DFT results

According to PET-MAD-S 1.6 (machine-learned potential), C4 Si1 Ta1 Ti6 (P-6m2) (remark: without LO-TO splitting) has a top optical phonon of 638 cm-1. According to PET-MAD-S 1.6+D3(BJ) (machine-learned potential), LaFClI (R3m) (+0.75% biaxial strain in the (0001) plane) (remark: without LO-TO splitting) has a top optical phonon of 287 cm-1. At the hybrid DFT (HSE06) level, C1 Ga1 Ta2 (R3m) (remark: without LO-TO splitting) shows a top optical phonon of 684 cm-1. At the DFT (PBEsol) level, Ge3 Pt4 Si1 (Cm) (remark: without LO-TO splitting) shows a top optical phonon of 382 cm-1. According to DFT (r2SCAN), PdNiF6 (R-3) (+2.25% shear strain between [0001] and [11-20]) (remark: without LO-TO splitting) has a top optical phonon of 579 cm-1. At the PET-OMat-S+D3(BJ) (machine-learned potential) level, Ag1 Cl3 Na2 (Immm) ((001) plane strained biaxially by -1%) (remark: without LO-TO splitting) shows a top optical phonon of 219 cm-1. According to vdW-DF2, zircon-type ScVO4 (I41/amd) (remark: without LO-TO splitting) has a top optical phonon of 871 cm-1. Measurements on ScVO4 (I41/amd) find a highest zone-centre phonon of 914.2 cm⁻¹ (powder, Raman). At the DFT (r2SCAN) level, Au1 Lu1 S1 Sr1 Te2 (Cmcm) (remark: without LO-TO splitting) shows a top optical phonon of 221 cm-1.